When MgYAlSn$_{2}$ in P3m1, No. 156 is calculated with DFT-r2SCAN, the lowest optical phonon at the zone centre (negative if imaginary) is 79.29 cm⁻¹. When B7N5P2 in I-4m2 (at 20 GPa) is calculated with DFT-r2SCAN (remark: without LO-TO splitting), the highest zone-center phonon is 1195 cm⁻¹. When Al$_{2}$NP in P$\bar{4}$m2, No. 115 is calculated with M06-SX, the calculated band gap is 0.00 eV. When FrRbNa$_{2}$OBr$_{2}$ in I4mm, No. 107 is calculated with DFT-r2SCAN (remark: doubtful: two programs disagree under PBEsol), the lattice constant c is 18.15 Å. We ran GAM on RhPSe in P213 and found that its calculated smallest direct gap is 1.288 eV. When BeMg$_{3}$Te$_{4}$ in I$\bar{4}$2m, No. 121 is calculated with DFT-PBEsol, the static dielectric constant is 8.4. When PbMg3TeSSe2 in Cm is calculated with DFT-r2SCAN, the static dielectric constant is 9.5. When Cs4SiGeS6 in Cm (at 8 GPa) is calculated with DFT-PBEsol, the volume is 25.1 Å³ per atom. When MgPtIn in I4mm, No. 107 is calculated with r²SCAN+rVV10 (remark: doubtful: it includes the strain energy of another functional's geometry), the formation energy is -0.60 eV per atom. When TiAgCo4 in F-43m is calculated with DFT-r2SCAN (remark: doubtful), the density of states within about 0.2 eV of the Fermi level is 0.979 states/eV per atom, the spin polarisation near the Fermi level is -51.02 % and the largest spin moment on one atom is 1.830 μB. When Al$_{2}$GeSe in I$\bar{4}$2d, No. 122 is calculated with PET-OMAD-S (machine-learned potential), the shear modulus (Hill average) is 27.62 GPa, the Young's modulus (Hill average) is 71.44 GPa, the elastic constant C11 is 80.66 GPa, the elastic constant C12 is 47.96 GPa, the elastic constant C13 is 43.99 GPa and the elastic constant C33 is 84.65 GPa. We ran DFT (LDA) on ordered AlP$_{0.5}$As$_{0.25}$Sb$_{0.25}$ in Amm2, No. 38 (-1.5% biaxial strain parallel to (001)) and found that its volume is 22.2 Å³ per atom. When In$_{4}$N$_{3}$P in P3m1, No. 156 is calculated with DFT-HSE06, the density of states within about 0.2 eV of the Fermi level is 0.065 states/eV per atom. When Cd3Be3Se5Te in P3m1 is calculated with optB88-vdW (remark: doubtful: it includes the strain energy of another functional's geometry), the formation energy is -0.57 eV per atom. When CaCd$_{2}$Sb$_{2}$ in P$\bar{3}$m1, No. 164 (under 8 GPa pressure) is calculated with PET-OMAD-S (machine-learned potential), the volume is 24.3 Å³ per atom. Experimentally, CaCd2Sb2 (P-3m1) at ambient pressure has a volume of 28.44 Å³/atom (diffraction). We ran DFT-HSE06 on HfCuSi2 in P4/nmm (-1.2% biaxial strain in the (001) plane) and found that its calculated band gap is 0.00 eV. We ran M06-SX on GePb$_{10}$C in P3m1, No. 156 and found that its calculated band gap is 0.00 eV. We ran vdW-DF2 on PbNb2O6 in C2/m and found that its formation energy is -2.79 eV per atom. When Nb2Ru in P4/mmm is calculated with SevenNet-l3i5 (machine-learned potential) (remark: without LO-TO splitting), the highest zone-center phonon is 204 cm⁻¹. We ran DFT-r2SCAN on LaSe$_{2}$ in Immm, No. 71 and found that its volume is 29.8 Å³ per atom. We ran rMS-RPBEl on In2Al5As7 in I-4m2 and found that its electron effective mass is 0.16 electron masses. We ran rMS-RPBEl on Ba$_{2}$LaBiO$_{6}$ in Fm$\bar{3}$m, No. 225 and found that its formation energy is -2.23 eV per atom. We ran OFR2 on VFeSb in P6$_{3}$/mmc, No. 194 and found that its density of states within about 0.2 eV of the Fermi level is 1.072 states/eV per atom. We ran PET-OMat-S (machine-learned potential) on Sr4GeTe5 in I4/mmm and found that its formation energy is -1.36 eV per atom.